Simulation summary

crystal; space group; case; functional; remark; result; lab value
AgCuGa4; P4/mmm; -; HSE12s; -; computed bandgap 0.00 eV; -
Au₂AgIn; C2/m, #12; -; SevenNet-0 (machine-learned potential); without LO-TO splitting; highest-frequency Γ mode without LO–TO splitting 115 cm^-1; -
Cs₂ZrBr₅I; I4mm, #107; -; PBEsol; -; computed bandgap 2.20 eV; -
Y₂C₃N₆; C2/m, #12; biaxial ε∥ = -1.2%, (001) plane; HSE06; -; computed bandgap 3.56 eV; -
Mo₂Zn₂C; P6₃/mmc, #194; -; HSE06; -; computed bandgap 0.00 eV; -
SrLaAg₂Sn₂; P-3m1, #164; -; HSE06; -; "electronic density of states near the Fermi level (within about 0.2 eV) 0.411 states/eV per atom; Voigt–Reuss–Hill shear modulus 28.18 GPa; isotropic Young's modulus in the Voigt–Reuss–Hill (VRH) scheme 70.44 GPa; elastic stiffness c11 110.3 GPa; elastic stiffness c12 25.18 GPa; elastic stiffness c13 33.26 GPa"; -
perovskite bismuth indate; Pna2₁, #33; biaxial ε∥ = +0.5%, (010) plane; HSE06; without LO-TO splitting; highest-frequency Γ mode without LO–TO splitting 604 cm^-1; -
IrPS; P213; -; HSE06; -; computed minimum direct band gap 3.438 eV; -
Zn2PN3; Cmc21; -2% biaxial strain in the (010) plane; B1WC; -; computed bandgap 4.22 eV; unstrained Zn2PN3 (Cmc21): band gap 3.8 eV (powder, 295 K, diffuse reflectance)
SrAgNiZn; R3m, #160; -; MACE-MPA-0 (machine-learned potential); -; enthalpy of formation -0.12 eV per atom; -
NaZnSeH; R-3m, #166; -; r2SCAN; -; static relative permittivity 9.6; -
SnHfS₄; R3m, #160; -; LDA; -; cell volume per atom 20.6 Å³ per atom; -
Ta₃Ru; P4/mmm, #123; -; r2SCAN; -; "elastic stiffness c13 171.6 GPa; elastic stiffness c33 343.5 GPa; elastic stiffness c44 111.9 GPa; Poisson's ratio (Voigt–Reuss–Hill average) 0.320; isotropic aggregate VP 4.832 km s⁻¹; speed of sound (shear waves, polycrystal) 2.485 km s⁻¹"; -
ordered Sn₀.₁₂₅Si₀.₈₇₅; I-42m, #121; biaxial ε∥ = -3%, (001) plane; PBEsol; -; cell volume per atom 20.7 Å³ per atom; -
Ni6In5Sn; R32; -; PET-OMAD-S (machine-learned potential); without LO-TO splitting; highest-frequency Γ mode without LO–TO splitting 232 cm^-1; -
ordered Sn₀.₅Ge₀.₅S₂; I-4, #82; biaxial ε∥ = +4.5%, (100) plane; HSE06; -; min. optical phonon freq. at Γ (imag. as negative) 74.15 cm^-1; -